{"compound": "MnI2", "system": "two-dimensional crystal, in the MgI2 lattice", "method": "PBE+D2", "net spin moment [μB/atom]": 1.7}
{"compound": "HfVSe4", "space_group": "P2/m, monoclinic", "system": "+1.5% (100) biaxial strain", "method": "PBE+D3(BJ)", "net spin moment [μB/atom]": 0.2}
{"compound": "FePtNi2", "space_group": "Pmma", "method": "DFT-PBEsol", "net spin moment [μB/atom]": 1.2}
{"compound": "VNbO4", "space_group": "P-421m", "system": "spins ferromagnetic", "method": "AM05", "net spin moment [μB/atom]": 0.3}
{"compound": "double perovskite Sr2CoTeO6", "method": "PBE+U", "net spin moment [μB/atom]": 0.0}
{"compound": "VZrS2Se2", "space_group": "P-3m1, trigonal", "system": "-1.5% (0001) biaxial strain", "method": "PBE+D3(BJ)", "net spin moment [μB/atom]": 0.2}
{"compound": "TiFe3O6", "space_group": "R3, rhombohedral", "system": "(0001) in-plane biaxial strain of +2%, no out-of-plane cell relaxation", "method": "DFT-PBE", "net spin moment [μB/atom]": 0.4}
{"compound": "MnCoPtNi", "space_group": "Pmmm, orthorhombic", "system": "+4.5% (001) biaxial strain", "method": "vdW-DF2", "net spin moment [μB/atom]": 1.6}
{"compound": "Li2Fe3AsO8", "space_group": "R-3m, rhombohedral", "method": "DFT (r2SCAN)", "net spin moment [μB/atom]": 0.4}
{"compound": "WMoZn12", "space_group": "R-3m, rhombohedral", "system": "-4.5% (0001) biaxial strain", "method": "DFT-PBEsol", "net spin moment [μB/atom]": 0.0}
{"compound": "Li2Sr3V4O13", "space_group": "I4/mmm", "method": "DFT (r2SCAN)", "net spin moment [μB/atom]": 0.1}
{"compound": "V3InN4", "space_group": "Pm-3m, cubic", "method": "DFT-PBEsol", "remark": "not the ground state", "net spin moment [μB/atom]": 0.5}
{"compound": "FeNiB2", "space_group": "I-4m2, tetragonal", "system": "+3.6% (100) biaxial strain", "method": "DFT-PBE", "net spin moment [μB/atom]": 0.3}
{"compound": "FeNi", "space_group": "P3m1, trigonal", "lab value": "Fe0.5Ni0.5 (alloy, Fm-3m): saturation moment per atom 1.65 μB (magnetisation)", "method": "DFT-PBE", "net spin moment [μB/atom]": 1.6}
{"compound": "ThMnSe3", "space_group": "Cmcm, orthorhombic", "method": "DFT (r2SCAN)", "remark": "not the ground state", "net spin moment [μB/atom]": 1.0}
{"compound": "SrCoV3O8", "space_group": "R-3m, rhombohedral", "method": "DFT (r2SCAN)", "net spin moment [μB/atom]": 0.0}